First-principles data

Au2Mg2P4Sr3 (P-3m1, No. 164) / PET-OMAD-S (machine-learned potential) / volume: 22.6 Å³ per atom
CaHfIr (P4/nmm) / r2SCAN meta-GGA / volume: 24.4 Å³ per atom
CdMg2Se4Zn (I-4, No. 82) / vdW-DF-C09 / energy of formation: -0.93 eV per atom
O8Se3Te (Ama2, No. 40) / HSE06+D3(BJ) / calculated smallest direct gap: 4.900 eV
PdRuZn2 (Fm-3m, No. 225) / SCAN+rVV10 / volume: 13.4 Å³ per atom
BaMnSn (P4/nmm, No. 129) / PET-OMat-S (machine-learned potential) / bulk modulus: 30 GPa
AsInO4 (Cmmm, No. 65) / vdW-DF3-opt1 (remark: doubtful: the gap is so narrow that the bands may be crossed or inverted) / calculated band gap: 0.07 eV
CuNi2Ta (Pmmm, No. 47) / EAM (force field) (remark: doubtful: it relaxed to a cell whose proportions differ from the given one's by over 8%; without LO-TO splitting) / top optical phonon: 281 cm⁻¹
Sr3PdAs4 (Immm) / HSE06 hybrid DFT / energy of formation: -1.04 eV per atom
AlB4P5 (R3m, No. 160) / r2SCAN meta-GGA / volume: 13.3 Å³ per atom
Al2GaLaPd (Imm2, No. 44) / DFT-LDA (remark: doubtful: it includes the strain energy of another functional's geometry) / energy of formation: -0.71 eV per atom
β-C2CuRb / DFT (PBEsol) (remark: without LO-TO splitting) / top optical phonon: 1957 cm⁻¹ [measured: C2CuRb (P42/mmc): highest zone-centre phonon 1949 cm⁻¹ (powder, FT-Raman)]
TiZnAl (P-6m2) / MS2 / volume: 15.2 Å³ per atom
Cd4SSe2Te (R3m, No. 160), biaxial ε∥ = -1%, (10-10) plane / HSE06 hybrid DFT / volume: 29.3 Å³ per atom
Ba4CaS5 (R-3m, No. 166) / DFT (PBEsol) / mean electron mass: 0.43 electron masses
BeCd3SeTe3 (Pmm2, No. 25) / r2SCAN-L / mean electron mass: 0.12 electron masses